Simulation summary

According to SevenNet-l3i5 (machine-learned potential), Cd5Zn2O7 (space group C2/m) has a bulk modulus K of 132 GPa.

According to PBE+D3(BJ), GeBi2I2 (space group R-3m) (-1.2% biaxial strain in the (0001) plane) has a volume per atom of 33.0 Å3/atom.

At the SevenNet-0 (machine-learned potential) level, O₄TiV (space group #109) shows a lowest optical phonon frequency at Γ (imaginary shown as negative) of -79.83 cm-1.

According to LDA, Bi₂MgPb (space group #123) ((001) biaxial strain, ε = +1.2%) has a computed band gap Eg of 0.00 eV.

At the LDA level, GeSi3 (space group P2/m) (+1% uniaxial strain along [100], other dimensions held) (remark: doubtful: the gap is so narrow that the bands may be crossed or inverted) shows a computed smallest direct gap of 0.407 eV.

At the PBE level, technetium mononitride (space group #194) shows a Debye temperature from elastic wave velocities of 640.5 K.

At the r²SCAN level, Ba₂O₆PbSn (space group #123) ((001) biaxial strain, ε = +1%) shows a volume per atom of 15.2 Å3/atom.

At the PBE level, B1 rubidium chloride (at 0.5 GPa) shows a volume per atom of 36.2 Å3/atom. In experiments on RbCl (Fm-3m) at ambient pressure, the volume is 35.63 Å³/atom (diffraction).

At the TPSS level, Br₂MnS₂Ti (space group #25) shows a DOS near EF (about ±0.2 eV) of 0.539 states/eV per atom, a spin polarisation near the Fermi level of -22.06 % and a maximum site-projected spin moment of 3.849 μB.

According to r2SCAN+D3(BJ), silica (space group #180) has a computed smallest direct gap of 6.334 eV. Experimentally, SiO2 (P42/mnm) has an optical gap of 8.75 eV (single crystal, 290 K, optical absorption threshold).

At the rev-vdW-DF2 level, C₃GeSi₄ (space group #25) (at 2 GPa) shows a volume per atom of 13.4 Å3/atom.

At the rVV10 level, PaOBr3 (space group C2/m) (remark: without LO-TO splitting) shows a highest-frequency Γ mode without LO–TO splitting of 554 cm-1.

At the MACE-MPA-0 (machine-learned potential) level, Tl4VSnF12 (space group P-3m1) shows a lowest optical phonon frequency at Γ (imaginary shown as negative) of 26.10 cm-1.

At the SevenNet-l3i5 (machine-learned potential) level, AlBi₂In₃P₂ (space group #160) shows a lowest optical phonon frequency at Γ (imaginary shown as negative) of 20.18 cm-1.

At the PBEsol level, FeLiS₂ (space group #12) (remark: not the ground state) shows a formation energy per atom of -0.76 eV per atom.

According to MACE-MPA-0 (machine-learned potential), AlLa₂O₆Sc (space group #123) has a formation energy per atom of -3.46 eV per atom.

According to r²SCAN, HfNiSi₂ (space group #25) has a computed band gap Eg of 0.00 eV.

At the GFN1-xTB (tight binding) level, white tin (tin) shows a volume per atom of 22.2 Å3/atom. Experiment gives Sn (I41/amd) a volume of 27.06 Å³/atom (298 K, diffraction).

According to rVV10, Zr4TiN5 (space group C2/m) (+3% biaxial strain in the (001) plane) has a DOS near EF (about ±0.2 eV) of 0.404 states/eV per atom.

According to PBE, Mo₅N₇W₂ (space group #187) ((0001) biaxial strain, ε = -2.25%) has a volume per atom of 10.0 Å3/atom.

According to SCAN, Cu₂O₂Pb (space group #15) ((010) in-plane biaxial strain of -2.25%, no out-of-plane cell relaxation) has a conduction-band effective mass of 0.38 m_0.

According to vdW-DF, B₇N₈Sc (space group #44) (remark: doubtful: it includes the strain energy of another functional's geometry) has a formation energy per atom of -0.93 eV per atom.

According to LDA, GePd₄Si (space group #187) (remark: doubtful: it includes the strain energy of another functional's geometry) has a formation energy per atom of -0.46 eV per atom.

According to LDA, NiRuSi₂Ta₂ (space group #166) (remark: doubtful) has a DOS near EF (about ±0.2 eV) of 0.254 states/eV per atom.